C3H5N2NaO4S (P21/c): theory against experiment

Volume
- measured: 10.52 Å³/atom (298 K, diffraction)
- calculated, r2SCAN+rVV10: 9.97 Å³/atom